GW (G0W0@HSE06) predicts that Cd3S2SnTe2 (space group P3m1) (at 6 GPa) has a calculated smallest direct gap of 1.339 eV.
hybrid DFT (HSE06) gives AuLiLu2O2Te2 (space group P-4m2) a calculated smallest direct gap of 1.729 eV.
DD-RSH-CAM gives B1 zinc(II) oxide ((110) plane strained biaxially by +1.5%) a calculated smallest direct gap of 4.342 eV. Experimentally, unstrained ZnO (wurtzite, P63mc) has a band gap of 3.37 eV.
ωB97X predicts that BrOSr (space group C2/m) has a calculated smallest direct gap of 10.18 eV.
sX-LDA predicts that Rh2O3(II)-type indium sesquioxide (under uniaxial strain of +1.5% in the [010] direction) has a calculated smallest direct gap of 2.211 eV. Experiment gives unstrained In2O3 (Ia-3) a band gap of 2.7 eV.
DFT (r2SCAN) gives Hg3I3P (space group Pm) a calculated smallest direct gap of 1.089 eV.
r2SCAN+rVV10 gives spinel cadmium gallium oxide (space group Fd-3m) a calculated smallest direct gap of 2.456 eV. In the lab, CdGa2O4 (Fd-3m) shows a band gap of 3.5 eV (powder, diffuse reflectance).
r2SCAN+D3(BJ) predicts that Al3N8Sc4Y (space group R3m) has a calculated smallest direct gap of 1.671 eV.
r2SCAN-L predicts that zinc(II) sulfide (space group P3m1) has a calculated smallest direct gap of 2.457 eV. In experiments on ZnS (sphalerite, F-43m), the band gap is 3.54 eV (298 K).
B3PW91 gives Mo3S2SeTe3 (space group Cm) (at 6 GPa) a calculated smallest direct gap of 1.782 eV.
revPBE0 predicts that InGaAl4P6 (space group P3m1) (-1% biaxial strain in the (0001) plane) has a calculated smallest direct gap of 3.202 eV.
evGW0@PBEsol gives Cd2MgSeTe2 (space group Cm) a calculated smallest direct gap of 1.907 eV.
r2SCAN+D3(BJ)-ATM predicts that AsGaInP (space group P-4m2) (under uniaxial strain of -1.5% in the [001] direction) has a calculated smallest direct gap of 0.949 eV.
hybrid DFT (HSE06) predicts that Na2K2SSe (space group P4mm) has a calculated smallest direct gap of 2.542 eV.
GW (G0W0@HSE06) gives GeLiNO (space group Pmmn) a calculated smallest direct gap of 4.103 eV.
HISS predicts that MgPb2S5Sn2 (space group R-3m) has a calculated smallest direct gap of 0.776 eV.
r2SCAN-L predicts that RbCdCl3 (space group P63/mmc) has a calculated smallest direct gap of 3.900 eV.
DD-r2SCANH gives cubic zinc telluride ([110]–[001] shear strain: +0.75%) a calculated smallest direct gap of 2.366 eV. In experiments on unstrained ZnTe (zincblende, F-43m), the band gap is 2.3 eV.
hybrid DFT (HSE06) gives Cu2CdSiS4 (space group Pmn21) (+0.75% uniaxial strain along [010]) a calculated smallest direct gap of 2.351 eV. In the lab, unstrained Cu2CdSiS4 (orthorhombic, Pmn21) shows a band gap of 2.45 eV.
LDA (VWN) predicts that Br6PdTl2 (space group Fm-3m) has a calculated smallest direct gap of 0.284 eV.
HSE06+D3(BJ) predicts that Bi2OSe2 (space group C2/m) has a calculated smallest direct gap of 1.344 eV, a shear modulus (Hill average) of 21.19 GPa, a Young's modulus (Hill average) of 53.14 GPa and a Poisson's ratio (Hill average) of 0.254.
HISS gives Al2S2ClBr (space group Cm) (+2.4% biaxial strain in the (010) plane) a calculated smallest direct gap of 5.031 eV.
TM gives AlGa4N5 (space group I-4m2) a calculated smallest direct gap of 2.105 eV. Measurements on Al0.2Ga0.8N (alloy, P63mc) find an optical gap of 3.88 eV (film, 298 K, n-type, on sapphire, transmission cut-off near 320 nm, optical transmission).
DFT (r2SCAN) gives CsPOBrCl3 (space group P1) a calculated smallest direct gap of 3.140 eV.